Simulation summary

crystal, symmetry, system, measured, theory, remark, result
ordered Cd0.5Zn0.5O, P3m1, "(0001) biaxial strain, ε = +0.5%", -, GGA-PBE, -, atomic volume 14.7 Å³/atom
CoIr2, P-3m1, "(0001) biaxial strain, ε = +1%", -, r²SCAN, -, net magnetic moment μ 0.62 μ_B/atom
HgZn2O3, P3m1, -, -, MACE-MPA-0 (machine-learned potential), without LO-TO splitting, highest-frequency Γ mode without LO–TO splitting 548 1/cm
CdI2-type hafnium disulphide, -, -, -, DFT-LDA, -, atomic volume 20.7 Å³/atom
InGaAlSb3, P3m1, -, -, GGA-PBE, -, volumetric mass density 4.955 g/cm³; mean NN distance 2.727 Å; a-axis length 4.483 Å; lattice constant c 22.21 Å; mean distance between the antimony site and the 4 closest atoms 2.757 Å
silver plumbite, C2/c, uniaxial strain ε = -2% along [100], unstrained Ag2PbO2 (C2/c): volume = 17.34 Å³/atom (diffraction), WC, -, atomic volume 17.2 Å³/atom
YPt2Ga2, I4/mmm, -, -, GGA-PBE, -, N(E) within ~0.2 eV of EF 0.496 states/eV per atom
GaY4N5, R3m, -, -, PET-OMat-S (machine-learned potential), -, frequency of the lowest Γ-point optical mode (negative values denote imaginary frequencies) 42.14 1/cm
IrCo3, Cmc21, -, -, GGA-PBE, -, ΔEf 0.01 eV/atom
Er4NiGa12, Im-3m, -, -, GGA-PBE, -, a-axis length 8.551 Å
tetragonal cesium lead triiodide, -, "(001) biaxial strain, ε = -1.5%", -, B3LYP, -, theoretical lowest direct band-gap energy E_dir 2.341 eV
rock-salt HfB, Fm-3m, -, -, DFT-LDA, -, N(E) within ~0.2 eV of EF 0.554 states/eV per atom; average band velocity magnitude at EF 6.758 10⁵ m/s